Ba₅(BO₃)₃F (Pnma); HSE06+D3; a-axis length 7.531 Å; lattice constant b 14.653 Å; c-axis lattice parameter 10.213 Å [experiment: a = 7.608, b = 14.83, c = 10.287 Å (orthorhombic, Sr5(BO3)3F type, Pnma setting, X-ray diffraction, on the paper's own axes)]
lithium tungsten oxide-I; DFT-PBEsol; a-axis length 14.368 Å; c-axis lattice parameter 9.579 Å [experiment: a = 14.376, c = 9.616 Å (powder X-ray diffraction)]
ZnO (zinc(II) oxide); HSEsol; a-axis length 3.215 Å; c-axis lattice parameter 5.167 Å [experiment: a = 3.25, c = 5.204 Å (bulk)]
La10OSe14 (I41/acd); BEEF-vdW; a-axis length 16.094 Å; c-axis lattice parameter 21.314 Å [experiment: a = 15.888, c = 21.014 Å (153 K, diffraction)]